r2SCAN meta-GGA predicts that AgI (silver iodide) (P3m1, #156) has a theoretical density of 5.96 g/cm3, a ΔE vs. competing phases of 40 meV per atom and a cohesive energy of 2.33 eV per atom. In the lab, AgI (iodyrite, P63mc) shows a density of 5.68 g/cm³. In the lab, AgI (phase not stated) shows a cohesive energy of 453.23 kJ/mol (298 K).
r²SCAN+rVV10 predicts that AlKHF₃ (P4bm, #100) has a theoretical density of 2.72 g/cm3, a ΔE vs. competing phases of 22 meV per atom and a cohesive energy of 4.43 eV per atom.
rev-vdW-DF2 gives PdBr₄ (P2/c, #13) a V/N of 26.7 A^3/atom.
r²SCAN+rVV10 gives NaCu2S2 (P42/m) a magnetization M of 0.00 μB per atom.
HSE06 hybrid DFT gives Ba₂Tl₂O₅ (Pnma, #62) a calculated energy gap of 1.24 eV.
r²SCAN+rVV10, from the optical spectrum predicts that In₂Mg₄Cs₂P₃ (I4/mmm, #139) has a ħω_p (Drude) of 4.00 eV.
r2SCAN meta-GGA gives Cs₂Ti₂O₅ (cesium dititanate) (C2/m, #12) a magnetization M of 0.00 μB per atom.
DFT (PBE) predicts that Th₂Rb₂O₅ (C2/m, #12) has a magnetization M of 0.00 μB per atom.
G₀W₀@r²SCAN predicts that ordered SrMg₁.₅Cd₀.₅As₂ (Cm, #8) (start: r²SCAN) has a lowest direct QP gap from one-shot GW starting from r2SCAN of 2.14 eV and a smallest vertical gap minus band gap by single-shot GW on r2SCAN orbitals of 0.00 eV.
a calculation of masses (PBEsol's bands fitted to HSE06's, with spin-orbit coupling) predicts that SiAsH (P3m1, #156) has an assured electron density-of-states effective mass (HSE06) of 1.05 m_e.
r²SCAN+rVV10 gives KSb₅S₈ (Pc, #7) a min. optical phonon freq. of 24 cm-1 and a maximum phonon frequency ω_max at Γ (with NAC) of 358 cm-1.
an optimally tuned hybrid with spin-orbit coupling gives Cd₂P₃Cl (C2/c, #15) a calculated energy gap of 2.39 eV. Experiment gives it a band gap of 1.87 eV (powder).